{"compound": "Na3BeH5", "space_group": "I4/mcm", "method": "r2SCAN+rVV10", "ΔE_f [eV atom⁻¹]": -0.32}
{"compound": "C2 Nb1 Ti1", "space_group": "R-3m, rhombohedral", "method": "r²SCAN", "ΔE_f [eV atom⁻¹]": -0.84}
{"compound": "As2 Mn2 Sr1", "space_group": "I4/mmm, tetragonal", "method": "r²SCAN", "ΔE_f [eV atom⁻¹]": -0.92}
{"compound": "Ti2GeC MAX phase", "space_group": "P63/mmc", "method": "r²SCAN", "ΔE_f [eV atom⁻¹]": -0.89}
{"compound": "Ca2HgAs2", "space_group": "Cmc21", "method": "r2SCAN+rVV10", "ΔE_f [eV atom⁻¹]": -1.03}
{"compound": "TiO(SO4) (titanyl sulfate)", "space_group": "Pnma, orthorhombic", "method": "r²SCAN", "ΔE_f [eV atom⁻¹]": -2.22, "experiment": "TiO(SO4) (phase not stated): formation enthalpy -1637 kJ/mol (298 K)"}
{"compound": "La1 Mn4 Si2", "space_group": "Cmmm, orthorhombic", "system": "no spin", "method": "r²SCAN", "ΔE_f [eV atom⁻¹]": -0.17}
{"compound": "Bi2 Ge1 In2", "space_group": "P-1, triclinic", "method": "r2SCAN+rVV10", "ΔE_f [eV atom⁻¹]": 0.11}
{"compound": "Fe2CoAl4", "space_group": "I4/mmm", "method": "r²SCAN", "ΔE_f [eV atom⁻¹]": -0.21}
{"compound": "Fe1 Mg1 O10 Ti4", "space_group": "Amm2, orthorhombic", "method": "HSE06", "ΔE_f [eV atom⁻¹]": -2.98}
{"compound": "ordered Hg0.75Zn0.25Te", "space_group": "I-42m, tetragonal", "method": "r²SCAN", "ΔE_f [eV atom⁻¹]": -0.29}
{"compound": "Na3BS3", "space_group": "C2/c", "method": "r2SCAN+rVV10", "ΔE_f [eV atom⁻¹]": -1.13}
{"compound": "ZrCu2P2", "space_group": "P-3m1", "method": "PBEsol", "ΔE_f [eV atom⁻¹]": -0.73}
{"compound": "BaCdS2", "space_group": "Pnma", "method": "r2SCANh", "ΔE_f [eV atom⁻¹]": -1.66}
{"compound": "wurtzite-stannite Cu2MgSiS4", "method": "r2SCAN+rVV10", "ΔE_f [eV atom⁻¹]": -0.85}
{"compound": "NaCl-type neodymium antimonide", "method": "r2SCAN+rVV10", "ΔE_f [eV atom⁻¹]": -1.45, "experiment": "formation enthalpy -58.8 kcal/mol, or -1.27 eV/atom (NaCl type)"}
{"compound": "NaCl-type tin telluride", "method": "r²SCAN", "ΔE_f [eV atom⁻¹]": -0.26, "experiment": "formation enthalpy -60.67 kJ/mol (298 K, mass spectrometry of the vapour)"}
{"compound": "Co21Sn2B6", "space_group": "Fm-3m", "method": "PBEsol", "ΔE_f [eV atom⁻¹]": -0.22}
{"compound": "Al2 Mg3 Se6", "space_group": "R3, rhombohedral", "method": "r²SCAN", "ΔE_f [eV atom⁻¹]": -1.24}
{"compound": "Cl7 Eu2 K1", "space_group": "P21/c, monoclinic", "method": "HSE06", "ΔE_f [eV atom⁻¹]": -2.14}
{"compound": "Ba13Nb14O42", "space_group": "P-1", "method": "HSE06", "ΔE_f [eV atom⁻¹]": -2.91}
{"compound": "Cu1 Fe1 O6 Pr2", "space_group": "P21/c, monoclinic", "method": "r2SCAN+U", "ΔE_f [eV atom⁻¹]": -2.50}
{"compound": "Al1 Sb1 Te1 Zn1", "space_group": "Pmn21, orthorhombic", "method": "r²SCAN", "ΔE_f [eV atom⁻¹]": -0.41}
{"compound": "villiaumite (sodium fluoride)", "method": "r²SCAN", "ΔE_f [eV atom⁻¹]": -2.95, "experiment": "formation enthalpy -573.65 kJ/mol (298.15 K)"}